First-principles data

CsO3Cl (space group Pnma), +2.4% biaxial strain in the (001) plane
functional: PBEsol
conduction-band effective mass: 2.05 m0

In₅GaSe₆, nanosheet, biaxially strained in plane by +0.75%
functional: r²SCAN
remark: doubtful
electron affinity (EA): 4.39 eV

NbWV2O8 (space group Cmm2)
functional: PBE
remark: doubtful: it includes the strain energy of another functional's geometry
E_f: -2.36 eV per atom

ordered CdSe₀.₅Te₀.₅ (space group P3m1)
functional: HSE06@PBE
calculated band gap: 0.99 eV

GeCO4 (space group F-43m)
functional: PBE+U
conduction-band effective mass: 0.53 m0

NaTaO₃ (space group Amm2)
functional: r²SCAN
E_f: -2.87 eV per atom
observed: NaTaO3 (orthorhombic perovskite, Pnma): formation enthalpy = -1378 kJ/mol (powder, 298 K, oxide melt solution calorimetry with thermochemical cycle)

AlB₃N₄ (space group Pmm2), 2 GPa
functional: PBE+D3(BJ)
length of lattice vector a: 2.634 Å
b: 6.104 Å
length of lattice vector c: 4.700 Å
D_calc: 2.537 g/cm^3
avg. NN distance r_NN: 1.497 Å
minimum first-shell distance around Al: 1.659 Å

Mn₃RhN (space group Pm3̄m), +3.6% (001) biaxial strain, out-of-plane dimension fixed
functional: SevenNet-0 (machine-learned potential)
E_strained − E_unstrained: 25.09 meV atom⁻¹
mean in-plane stress σ_∥ (positive = tensile): 10.20 GPa